DFT results

formula; symmetry; case; theory; mean atomic volume [Å3/atom]; measured
tetragonal rutile tin(IV) oxide; -; P = 4 GPa; rigid-ion Morse (force field); 11.8; SnO2 (P42/mnm) at ambient pressure: volume 11.91 Å³/atom (diffraction)
Y2B; #166; -; PET-OMat-S (machine-learned potential); 26.0; -